formula & space group & case & experiment & method & remark & result \\
\hline
YHfN$_{2}$ & P4/mmm & - & - & SCAN & - & density of electronic states g(E) within roughly 0.2 eV on either side of the Fermi level 0.196 states/eV per atom; mean Fermi speed 9.697 10⁵ m/s \\
HfTiTa2O8 & C222 & - & - & HSE06 hybrid DFT & - & calculated VBM–CBM gap 0.00 eV \\
TiSn$_{2}$GeO$_{8}$ & Cmm2 & on the lattice of HfSn2GeO8 & - & GGA-PBE & - & directionally averaged hole effective mass (harmonic mean) 1.671 m₀ \\
demicheleite-(Br) (BiSBr) & - & +0.75% uniaxial strain along [010] & - & PBE+D3(BJ) & - & m$_{e}$* 0.39 m₀ \\
MnCoSn$_{2}$O$_{6}$ & R3 & -2.4% biaxial strain in the (0001) plane & - & GGA-PBEsol & - & average volume per atom 11.2 Å³ per atom \\
La$_{3}$ScN & Pm$\bar{3}$m & - & - & GGA-PBEsol & - & heat of formation -0.54 eV atom⁻¹ \\
V$_{4}$Co$_{7}$Ge$_{6}$ & Im$\bar{3}$m & - & - & DFT-LDA & - & min. optical phonon freq. at Γ (imag. as negative) 20.19 cm⁻¹ \\
SnGeSeTe & Pm & - & - & r²SCAN+rVV10 & - & directionally averaged hole effective mass (harmonic mean) 0.405 m₀ \\
Sc$_{3}$InAlN$_{5}$ & I4mm & +3% biaxial strain in the (110) plane, other dimensions held & - & PET-MAD-S 1.6+D3(BJ) (machine-learned potential) & - & strain-induced change in total energy 26.56 meV atom⁻¹; ⟨σ$_{∥}$⟩ (tension positive) 11.80 GPa \\
InP & - & -2% biaxial strain in the (001) plane & unstrained InP (F-43m): volume = 25.41 Å³/atom (diffraction) & CHGNet 0.3.0 (machine-learned potential) & - & average volume per atom 26.1 Å³ per atom \\
SbGaNAs & P3m1 & - & - & PET-OMat-S (machine-learned potential) & - & heat of formation 0.28 eV atom⁻¹ \\
In3NPAs & Imm2 & +2.25% shear strain between [010] and [001] & - & GGA-PBEsol & - & strain-induced change in total energy 1.368 meV atom⁻¹; shearing stress 0.868 GPa \\
Al2PAs & P3m1 & - & - & HSE06 hybrid DFT & - & calculated VBM–CBM gap 2.01 eV \\
ScGe2NbO8 & I-4 & - & - & HSE03 & - & calculated direct band gap 4.219 eV \\
hexagonal BN & - & +2.4% biaxial strain in the (0001) plane, other dimensions held & unstrained BN (hexagonal, P63/mmc): band gap = 5.96 eV (indirect) & GW (G0W0 from PBE) & - & calculated VBM–CBM gap 4.87 eV \\
39R-SiC & R3m & - & SiC (cubic, F-43m): smallest direct gap = 6.0 eV (300 K) & PBE+D3 & - & calculated direct band gap 3.128 eV \\
LiCo$_{2}$GaO$_{4}$ & C2/m & +1% biaxial strain in the (001) plane & - & WC & - & calculated VBM–CBM gap 0.00 eV \\
LiRh$_{3}$Ni$_{2}$O$_{8}$ & Cm & - & - & PBE+U & - & net magnetization 0.00 μB/atom \\
Sc$_{3}$GaN$_{4}$ & P$\bar{6}$m2 & - & - & DFT-LDA & doubtful: it includes the strain energy of another functional's geometry & heat of formation -1.96 eV atom⁻¹ \\
Cu2Cd3P10 & R3m & -0.5% uniaxial strain along [1-100] & - & GGA-PBE & doubtful & m$_{e}$* 0.23 m₀ \\
Hg$_{6}$SSe$_{5}$ & P3m1 & - & - & PBE+D3(BJ) & - & calculated VBM–CBM gap 0.00 eV \\
TaW & Cmmm & - & - & GGA-PBEsol & without LO-TO splitting & highest optical phonon frequency at Γ 199 cm⁻¹ \\
CsLuS2O8 & C2/m & - & - & PBE+D3(BJ) & - & average volume per atom 18.3 Å³ per atom \\
W2Si3C5 & I-4m2 & - & - & r2SCAN meta-GGA & - & heat of formation 0.12 eV atom⁻¹ \\